Computed values

| Crystal | Space group | System | Functional | Remark | Result | measured |
|---|---|---|---|---|---|---|
| (100)-oriented Rb2Cd5As4 surface | Cmcm, No. 63 | - | r²SCAN+rVV10 | - | surface energy γ 0.51 J m-2 | - |
| (041)-oriented RbTbZnTe3 surface | Cmcm, No. 63 | - | r²SCAN+rVV10 | - | surface energy γ 0.40 J m-2 | - |
| Rb2InGe4As7 | Cm | - | r²SCAN+rVV10 | without scattering by electrons | aa component of the lattice thermal conductivity tensor at room temperature (BTE with r2SCAN force constants) 0.38 W/m-K; component of the lattice thermal conductivity tensor along b at room temperature (DFT-r2SCAN, BTE) 3.28 W/m-K; c-axis κ_lat at room temperature from first-principles Boltzmann transport (r²SCAN) 0.93 W/m-K; isotopically pure average lattice thermal conductivity at room temperature (r2SCAN, BTE) 1.56 W/m-K; κL along the highest-κ direction at room temperature (r2SCAN, BTE) 3.28 W/m-K | - |
| MgAlCrO4 | Imma, No. 74 | - | DFT-r2SCAN | without scattering by spins | aa component of the lattice thermal conductivity tensor at room temperature (BTE with r2SCAN force constants) 37.88 W/m-K; component of the lattice thermal conductivity tensor along b at room temperature (DFT-r2SCAN, BTE) 43.78 W/m-K; c-axis κ_lat at room temperature from first-principles Boltzmann transport (r²SCAN) 43.38 W/m-K; isotopically pure average lattice thermal conductivity at room temperature (r2SCAN, BTE) 42.34 W/m-K; lattice thermal conductivity along the most conductive direction at room temperature (r2SCAN) 43.78 W/m-K | - |
| MgSb2O6 (magnesium antimonate) | P42/mnm, No. 136 | - | DFT-HSE06 | - | calculated direct band gap 3.30 eV; crystal density 6.02 g/cm^3; energy relative to competing phases -141 meV per atom | optical gap = 4.3 eV (powder, optical), density = 5.7 g/cm³ (bystromite, natural mineral) |
| Ni2In3 | P-3m1, No. 164 | - | DFT-r2SCAN | - | phonon-limited resistivity at room temperature along the most conductive direction (r2SCAN, with any spin-orbit correction) 6.41 μΩ·cm | - |
| (11-3)-oriented Sc5Ge2 surface | C2/c, No. 15 | - | DFT-r2SCAN | - | surface energy γ 1.38 J m-2 | - |
| CaNiSi2 | Cmcm, No. 63 | - | DFT-r2SCAN | - | bulk resistivity at room temperature 18.8 μΩ·cm | - |
| (110)-oriented Sr2CaLa2Zr3O12 surface | P1, No. 1 | - | DFT-r2SCAN | - | surface energy γ 1.18 J m-2 | - |
| chalcopyrite lithium indium diselenide | I-42d, No. 122 | temperature: 300, mass of: Li, mass: 63.5 | Boltzmann equation in r²SCAN, with Li's mass set to 63.5 | - | relative coherence contribution to the lattice thermal conductivity at room temperature (BTE, r2SCAN, one element's mass changed) 2.19 %; four-phonon contribution to the total scattering rate of heat-carrying phonons at room temperature with one element's mass modified (BTE, r2SCAN) 15.4 %; phonon MFP at 50% κL accumulation at room temperature from the r2SCAN BTE with the atomic mass of one element modified 71.3 nm; lattice thermal conductivity along the a axis at room temperature from the Boltzmann transport equation in r2SCAN with the atomic mass of one element changed 4.33 W/m-K; κl,b (300 K, BTE, r2SCAN, mass substitution on one element) 4.33 W/m-K; κL along c at room temperature (r2SCAN BTE, mass of one atomic species changed) 5.83 W/m-K | - |
| GdFe2Ge2 | I4/mmm, No. 139 | - | DFT-r2SCAN | - | formation energy from the elements -0.45 eV atom⁻¹ | - |
| Y2PbTe | I41/amd, No. 141 | temperature: 300, mass of: Pb, mass: 127.6 | Boltzmann equation in r²SCAN+rVV10, with Pb's mass set to 127.6 | without scattering by electrons; metallic, and in good metals electrons carry most of the heat; the lattice part leaves out scattering by electrons, so may be too high | κl,b (300 K, BTE, r2SCAN, mass substitution on one element) 23.27 W/m-K; κL along c at room temperature (r2SCAN BTE, mass of one atomic species changed) 13.82 W/m-K | - |
| brownmillerite-type dicalcium aluminate | - | - | DFT-r2SCAN | - | crystal density 3.51 g/cm^3; energy relative to competing phases -1 meV per atom; E_coh 6.15 eV atom⁻¹ | density = 3.481 g/cm³ (X-ray density) |
| BaTa2O6 (barium metatantalate) | P-31m, No. 162 | - | r²SCANh | - | ion-clamped dielectric constant 3.56; frequency of the lowest Γ-point optical mode 26 cm^-1; highest zone-centre vibrational frequency including the LO shift 787 cm^-1 | - |
| CuCd2GaS4 | I-42m | - | DFT-r2SCAN | - | net magnetization 0.00 Bohr magnetons per atom | - |
| L12 YPd3 | Pm-3m, No. 221 | - | DFT-r2SCAN | - | atomic volume 17.2 Å³/atom | volume = 16.83 Å³/atom (diffraction) |
| Ta6SiC3 | P21/m | - | r²SCAN, for the best-conducting or the mean polarisation | above a zero of ε1 at 1.22 eV that is too damped to count | lowest plasmon energy for the most conductive or the average polarisation 22.24 eV | - |
| ottemannite tin sesquisulfide | - | - | G0W0 from r²SCAN, with spin-orbit coupling where it matters, at 300 K | - | G0W0 electron density-of-states effective mass 1.84 m₀ | - |
| ZrTi2N | P63/mmc | - | DFT-r2SCAN | - | crystal density 5.56 g/cm^3; energy relative to competing phases 113 meV per atom; E_coh 5.96 eV atom⁻¹; D(EF) 1.06 per eV per atom | - |
| Bi2SeS2 | R3m, No. 160 | - | r²SCAN with spin-orbit coupling | - | r2SCAN spin splitting at the valence band maximum 46 meV; r2SCAN k-linear spin-splitting coefficient at the VBM 0.96 eV Å; Rashba character of the spin texture around the valence band maximum in r²SCAN 100 %; single-axis spin fraction at the valence band edge in r²SCAN 50 %; r²SCAN-calculated overall uniaxial share of spin polarisation at the valence band edge 50 % | - |
| InGeSe | R-3m | temperature: 300, grain: 20 | HSE06+D3 | - | lattice thermal conductivity along the c axis at room temperature (BTE, HSE06) 2.76 W/m-K | - |
| Hg2ZnS3 | Cc, No. 9 | - | DFT-HSE06 | - | formation energy from the elements -0.48 eV atom⁻¹ | - |
| Cu2MgIn2S5 | Cm, No. 8 | - | Meep, on r²SCAN with the gap of HSE06 | - | extinction ratio of the wire-grid polariser at a wavelength of 248 nm 20.3 dB; 248 nm transmittance as a wire-grid polarizer 52 % | - |
| LiMg3Hg | Cmcm, No. 63 | - | DFT-r2SCAN | - | crystal density 4.75 g/cm^3; energy relative to competing phases 19 meV per atom; E_coh 1.65 eV atom⁻¹; D(EF) 0.22 per eV per atom | - |